Simulation summary

orthorhombic Hf2TiN in Immm, no. 71
functional: PBEsol+SOC
ω_p: 3.7 eV
rms Fermi velocity: 0.38 ×10⁶ m/s
ħω_ln: 19 meV
ħω̄_2: 28 meV
Eliashberg function moment 2∫ω α²F(ω) dω: 270 meV²
phonon energy at which the cumulative electron-phonon coupling λ(ω) reaches half its total: 17 meV

monoclinic Pd7Ga3 in C2/m, no. 12
functional: r²SCAN
ω_p: 3.9 eV
rms Fermi velocity: 0.54 ×10⁶ m/s
ħω_ln: 11 meV
ħω̄_2: 14 meV
Eliashberg function moment 2∫ω α²F(ω) dω: 49 meV²
phonon energy at which the cumulative electron-phonon coupling λ(ω) reaches half its total: 11 meV

orthorhombic Zr2Ga3 in Fdd2, no. 43
functional: r²SCAN
ω_p: 3.3 eV
rms Fermi velocity: 0.41 ×10⁶ m/s
density of states at the Fermi level for both spins: 0.44 per eV per atom
electron-phonon coupling strength: 0.36
transport electron-phonon coupling constant: 0.37
phonon energy ħω where cumulative λ_tr(ω) reaches λ_tr/2: 18 meV

orthorhombic YRhGe2 in Immm, no. 71
functional: r²SCAN
ω_p: 3.2 eV
rms Fermi velocity: 0.56 ×10⁶ m/s
density of states at the Fermi level for both spins: 0.24 per eV per atom
electron-phonon coupling strength: 0.32
transport electron-phonon coupling constant: 0.33
phonon energy ħω where cumulative λ_tr(ω) reaches λ_tr/2: 13 meV

tetragonal HfAg in P4/nmm, no. 129
functional: r²SCAN
Drude plasma frequency in the a direction: 4.7 eV
plasma frequency ω_p along c: 3.8 eV

hexagonal Hf5Ge3 in P6_3/mcm, no. 193
functional: PBEsol+SOC
Drude plasma frequency in the a direction: 2.4 eV
plasma frequency ω_p along c: 3.6 eV

tetragonal Ca2RhAgN in P4/mmm, no. 123
functional: r²SCAN
ω_p: 4.7 eV
rms Fermi velocity: 0.64 ×10⁶ m/s
ħω_ln: 18 meV
ħω̄_2: 37 meV
Eliashberg function moment 2∫ω α²F(ω) dω: 250 meV²
phonon energy at which the cumulative electron-phonon coupling λ(ω) reaches half its total: 20 meV

NiAs-type titanium arsenide in P6_3/mmc, no. 194
functional: r²SCAN
ω_p: 3.5 eV
rms Fermi velocity: 0.32 ×10⁶ m/s
ħω_ln: 22 meV
ħω̄_2: 25 meV
Eliashberg function moment 2∫ω α²F(ω) dω: 200 meV²
phonon energy at which the cumulative electron-phonon coupling λ(ω) reaches half its total: 23 meV

cubic MnCu3 in Pm-3m, no. 221
functional: PBEsol
plasma energy of the carriers of each spin: 3.2 eV
single-spin density of states at the Fermi energy: 0.31 per eV per atom
electron-phonon coupling strength for carriers of either spin: 0.24
transport e-ph coupling strength for each spin direction: 0.27

Rh2FeAl in Fm-3m
functional: PBEsol
ħω_p (majority spin): 3.9 eV
majority-spin electronic density of states N_↑(E_F): 0.081 per eV per atom
majority-spin electron–phonon coupling constant λ: 0.09
majority-spin transport electron-phonon coupling constant: 0.092
minority-spin plasma energy: 1.9 eV
minority-spin density of states at the Fermi level: 1.14 per eV per atom

orthorhombic HoRuSi in Pnma, no. 62
functional: r²SCAN
ω_p: 3.0 eV
rms Fermi velocity: 0.28 ×10⁶ m/s
ħω_ln: 16 meV
ħω̄_2: 22 meV
Eliashberg function moment 2∫ω α²F(ω) dω: 260 meV²
phonon energy at which the cumulative electron-phonon coupling λ(ω) reaches half its total: 16 meV

rhombohedral CaMg2Zn9 in R-3m, no. 166
functional: r²SCAN
Drude plasma frequency in the a direction: 5.1 eV
plasma frequency ω_p along c: 5.3 eV

rhombohedral Zr5Al2C3 in R-3m, no. 166
functional: r²SCAN
Drude plasma frequency in the a direction: 4.2 eV
plasma frequency ω_p along c: 1.5 eV

rhombohedral La3MgNi8 in R3m, no. 160
functional: r²SCAN
ω_p: 2.0 eV
rms Fermi velocity: 0.22 ×10⁶ m/s
ħω_ln: 13 meV
ħω̄_2: 16 meV
Eliashberg function moment 2∫ω α²F(ω) dω: 67 meV²
phonon energy at which the cumulative electron-phonon coupling λ(ω) reaches half its total: 15 meV

orthorhombic Y3MgRh3Zn2 in Amm2, no. 38
functional: r²SCAN
Drude plasma frequency in the a direction: 3.9 eV
plasma energy ħω_p in the b direction: 3.4 eV
plasma frequency ω_p along c: 3.6 eV

1T-palladium ditelluride
functional: PBEsol+SOC
ω_p: 5.3 eV
rms Fermi velocity: 0.71 ×10⁶ m/s
ħω_ln: 11 meV
ħω̄_2: 12 meV
Eliashberg function moment 2∫ω α²F(ω) dω: 82 meV²
phonon energy at which the cumulative electron-phonon coupling λ(ω) reaches half its total: 11 meV
experimental value: plasma energy = 4.5 eV (in the basal plane, 10 K, infrared reflectivity)

rhombohedral Pd15P2 in R-3, no. 148
functional: r²SCAN
Drude plasma frequency in the a direction: 3.1 eV
plasma frequency ω_p along c: 2.9 eV

hafnium indium carbide MAX phase
functional: r²SCAN
ω_p: 4.2 eV
rms Fermi velocity: 0.71 ×10⁶ m/s
ħω_ln: 19 meV
ħω̄_2: 31 meV
Eliashberg function moment 2∫ω α²F(ω) dω: 170 meV²
phonon energy at which the cumulative electron-phonon coupling λ(ω) reaches half its total: 17 meV

tetragonal BaNiSn3 in I4mm, no. 107
functional: r²SCAN
ω_p: 4.2 eV
rms Fermi velocity: 0.66 ×10⁶ m/s
ħω_ln: 12 meV
ħω̄_2: 14 meV
Eliashberg function moment 2∫ω α²F(ω) dω: 61 meV²
phonon energy at which the cumulative electron-phonon coupling λ(ω) reaches half its total: 12 meV

AlTi3N2 in P63/mmc
functional: r²SCAN
ω_p: 2.7 eV
rms Fermi velocity: 0.26 ×10⁶ m/s
density of states at the Fermi level for both spins: 0.48 per eV per atom
electron-phonon coupling strength: 0.52
transport electron-phonon coupling constant: 0.52
phonon energy ħω where cumulative λ_tr(ω) reaches λ_tr/2: 35 meV

orthorhombic chromium tetraboride (CrB4) in Pnnm, no. 58
functional: r²SCAN
ω_p: 2.2 eV
rms Fermi velocity: 0.43 ×10⁶ m/s
ħω_ln: 55 meV
ħω̄_2: 65 meV
Eliashberg function moment 2∫ω α²F(ω) dω: 420 meV²
phonon energy at which the cumulative electron-phonon coupling λ(ω) reaches half its total: 56 meV

hexagonal BaMg2 in P6_3/mmc, no. 194
functional: r²SCAN
Drude plasma frequency in the a direction: 3.5 eV
plasma frequency ω_p along c: 1.9 eV

LiCaPb in P-6m2
functional: PBEsol+SOC
ω_p: 2.1 eV
rms Fermi velocity: 0.37 ×10⁶ m/s
density of states at the Fermi level for both spins: 0.32 per eV per atom
electron-phonon coupling strength: 0.28
transport electron-phonon coupling constant: 0.30
phonon energy ħω where cumulative λ_tr(ω) reaches λ_tr/2: 8.6 meV

tetragonal TiRh4Zn2Al in P4/mmm, no. 123
functional: r²SCAN
ω_p: 4.0 eV
rms Fermi velocity: 0.63 ×10⁶ m/s
ħω_ln: 20 meV
ħω̄_2: 24 meV
Eliashberg function moment 2∫ω α²F(ω) dω: 53 meV²
phonon energy at which the cumulative electron-phonon coupling λ(ω) reaches half its total: 20 meV

Ba4Nb14O23 in Cmmm
functional: PBEsol
ω_p: 2.2 eV
rms Fermi velocity: 0.37 ×10⁶ m/s
density of states at the Fermi level for both spins: 0.17 per eV per atom
electron-phonon coupling strength: 0.33
transport electron-phonon coupling constant: 0.33
phonon energy ħω where cumulative λ_tr(ω) reaches λ_tr/2: 27 meV

orthorhombic Rh2Sb in Pnma, no. 62
functional: PBEsol+SOC
ω_p: 2.5 eV
rms Fermi velocity: 0.24 ×10⁶ m/s
density of states at the Fermi level for both spins: 0.62 per eV per atom
electron-phonon coupling strength: 0.34
transport electron-phonon coupling constant: 0.35
phonon energy ħω where cumulative λ_tr(ω) reaches λ_tr/2: 14 meV

rhombohedral Sc3Zr5N8 in R-3m, no. 166
functional: r²SCAN
Drude plasma frequency in the a direction: 6.7 eV
plasma frequency ω_p along c: 6.4 eV

4H-Au in P63/mmc
functional: r²SCAN
ω_p: 9.0 eV
rms Fermi velocity: 1.41 ×10⁶ m/s
ħω_ln: 8.4 meV
ħω̄_2: 9.8 meV
Eliashberg function moment 2∫ω α²F(ω) dω: 22 meV²
phonon energy at which the cumulative electron-phonon coupling λ(ω) reaches half its total: 8.6 meV
experimental value: Au (Fm-3m): plasma energy = 9 eV (Drude, interband term separate)

hexagonal SrLaPd4In2 in P-6m2, no. 187
functional: r²SCAN
ω_p: 4.9 eV
rms Fermi velocity: 0.69 ×10⁶ m/s
ħω_ln: 9.0 meV
ħω̄_2: 11 meV
Eliashberg function moment 2∫ω α²F(ω) dω: 40 meV²
phonon energy at which the cumulative electron-phonon coupling λ(ω) reaches half its total: 9.0 meV

MnGaGe in P4/nmm
functional: PBEsol
plasma energy of the carriers of each spin: 2.3 eV
single-spin density of states at the Fermi energy: 0.35 per eV per atom
electron-phonon coupling strength for carriers of either spin: 0.75
transport e-ph coupling strength for each spin direction: 0.86

tetragonal YRu2Al2B in P4/mmm, no. 123
functional: r²SCAN
ω_p: 3.9 eV
rms Fermi velocity: 0.47 ×10⁶ m/s
density of states at the Fermi level for both spins: 0.42 per eV per atom
electron-phonon coupling strength: 0.38
transport electron-phonon coupling constant: 0.39
phonon energy ħω where cumulative λ_tr(ω) reaches λ_tr/2: 16 meV

trigonal ZrAl4C4 in P-3m1, no. 164
functional: r²SCAN
ω_p: 1.8 eV
rms Fermi velocity: 0.36 ×10⁶ m/s
density of states at the Fermi level for both spins: 0.11 per eV per atom
electron-phonon coupling strength: 0.23
transport electron-phonon coupling constant: 0.33
phonon energy ħω where cumulative λ_tr(ω) reaches λ_tr/2: 44 meV